Simulation summary

PET-MAD-S 1.6 (machine-learned potential) predicts that hexagonal CsAcTe2 in P63/mmc has a volume of 45 Å^3/atom.
SG4 predicts that tetragonal WSn in I4/mmm has a volume of 20 Å^3/atom.
DFT (PBEsol) gives cubic Mg2Si in Fm-3m (pressurized to 1.5 GPa) a volume of 21 Å^3/atom. As measured, Mg2Si (Fm-3m) at ambient pressure has a volume of 21.34 Å³/atom (diffraction).
DFT (PBEsol) gives trigonal Sc2O2S in P-3m1 (ε_biax = -1.5% in the (0001) plane) a volume of 13 Å^3/atom. Experimentally, unstrained Sc2O2S (P63/mmc) has a volume of 13.43 Å³/atom (diffraction).
r2SCAN meta-GGA gives monoclinic LiHg2TlSe2O2 in C2 a volume of 21 Å^3/atom.
SCAN predicts that tetragonal ordered ZrIn0.5Al0.5 in P4/mmm (ε_biax = -1% in the (100) plane) has a volume of 20 Å^3/atom.
HSE06 hybrid DFT predicts that Hf4SnPbAs6 in I-42m (-0.8% biaxial strain in the (100) plane) has a volume of 20 Å^3/atom.
optB88-vdW predicts that trigonal TaHfMo4 in P-3m1 has a volume of 17 Å^3/atom.
PET-MAD-S 1.6 (machine-learned potential) gives PtRhB2 in I-4m2 (at 4.5 GPa) a volume of 13 Å^3/atom.
SevenNet-0 (machine-learned potential) gives trigonal NiPtBi2 in P-3m1 a volume of 22 Å^3/atom.
optPBE-vdW predicts that monoclinic ZrMnAu4 in C2/m has a volume of 18 Å^3/atom.
PET-OMAD-S (machine-learned potential) predicts that orthorhombic TaTi3Mo4 in Pmm2 has a volume of 16 Å^3/atom.
CAM-B3LYP gives monoclinic ordered Ga0.6Al0.4Sb in C2 a volume of 29 Å^3/atom.
DFT-LDA gives monoclinic In3GaAsSb3 in Pm a volume of 31 Å^3/atom.
DFT (PBEsol) predicts that tetragonal Hg2AuCu in P4/mmm has a volume of 17 Å^3/atom.
DFT (PBEsol) gives yavapaiite-type SrGeP2O8 in C2/m a volume of 12 Å^3/atom. Measurements on SrGeP2O8 (C2/c) find a volume of 12.17 Å³/atom (293 K, diffraction).
r2SCAN meta-GGA predicts that monoclinic Mg2Cd2Hg2TeS5 in C2 has a volume of 26 Å^3/atom.
r2SCAN meta-GGA predicts that tetragonal Au2AgAl in P4/mmm has a volume of 17 Å^3/atom.
WC gives hexagonal CsZnSb in P-6m2 a volume of 35 Å^3/atom.
HISS predicts that orthorhombic Y2Ag2ZnHgGa4 in C222 has a volume of 20 Å^3/atom.
DFT (PBEsol) predicts that orthorhombic Ga3In2As4Sb in Imm2 has a volume of 26 Å^3/atom.
SevenNet-l3i5+D3(BJ) (machine-learned potential) predicts that tetragonal LiZnNO4 in I-4 has a volume of 11 Å^3/atom.
DFT (PBEsol) gives thortveitite-type In2Ge2O7 in C2/m (+1.5% biaxial strain in the (001) plane) a volume of 13 Å^3/atom. In experiments on unstrained In2Ge2O7 (C2/m), the volume is 12.73 Å³/atom (300 K, diffraction).
r2SCAN meta-GGA predicts that monoclinic KNaYScSe4 in P2/m has a volume of 26 Å^3/atom.